Simulation summary

We ran LMBJ on Cd2 Se1 Te1 (P-4m2) and found that its calculated band gap is 1.64 eV. When Cu3 Ti1 (P4/mmm) is calculated with GGA-PBEsol, the density of states within about 0.2 eV of the Fermi level is 0.685 states/eV per atom, the mean Fermi velocity is 4.455 10⁵ m/s, the shear modulus (Hill average) is 45.64 GPa, the Young's modulus (Hill average) is 124.3 GPa, the elastic constant C11 is 178.2 GPa and the elastic constant C12 is 120.0 GPa. We ran r2SCAN meta-GGA on C7 Ge5 Ti2 (R3m) (biaxial ε∥ = +2.4%, (0001) plane) (remark: without LO-TO splitting) and found that its highest zone-center phonon is 763 cm⁻¹. We ran r2SCAN meta-GGA on Cu4 Ti3 Zr1 (P4mm) and found that its density of states within about 0.2 eV of the Fermi level is 0.593 states/eV per atom. We ran GGA-PBEsol on Mn2 Ni1 Pt9 (P-3m1) and found that its bulk modulus is 254 GPa. When ZnAl2GeO6 (R3) is calculated with MACE-MPA-0 (machine-learned potential), the formation energy is -2.41 eV per atom. When Ca6S5 (C2/m) is calculated with MACE-MPA-0+D3(BJ) (machine-learned potential), the volume is 24.2 Å³ per atom. We ran r2SCAN meta-GGA on Sc1 Sn1 Zn2 (P4/mmm) and found that its phonon-limited resistivity at 300 K is 10.6 μΩ cm. We ran PET-OMat-S (machine-learned potential) on MgTiPdIn (P4mm) (remark: without LO-TO splitting) and found that its highest zone-center phonon is 238 cm⁻¹. When Co1 Cr1 Mn2 Ta2 (C2/m) is calculated with SevenNet-0 (machine-learned potential), the formation energy is -0.23 eV per atom. We ran vdW-DF3-opt1 on Ca2HfZrO6 (C2/m) and found that its highest zone-centre vibration of the computed cell is 725.4 cm⁻¹. When HfNbC (R3m) is calculated with PET-OMAD-S (machine-learned potential), the volume is 14.9 Å³ per atom. Experiment gives unstrained InN (P63mc) a volume of 15.39 Å³/atom (diffraction). When rock-salt InN (+1.5% strain applied along the [110] axis) is calculated with optB88-vdW, the volume is 13.4 Å³ per atom. When Cr3 In2 Mn1 (P4mm) is calculated with r2SCAN meta-GGA (remark: doubtful), the volume is 16.9 Å³ per atom. We ran r2SCAN meta-GGA on Ag1 S2 Y1 (P2/m) and found that its static dielectric constant is 15.6. We ran HSE12 on RbKCd2P2 (P-3m1) and found that its calculated smallest direct gap is 1.264 eV.